Crystal & Symmetry & Case & Functional & Volume [Å³/atom] & experiment \\
\hline
Li2AuGe & F-43m & at 3 GPa & DFT-PBE & 14.7 & Li2AuGe (F-43m) at ambient pressure: volume = 14.68 Å³/atom (diffraction) \\
Mg4Se3S5 & P1 & - & MACE-MPA-0 (machine-learned potential) & 22.4 & - \\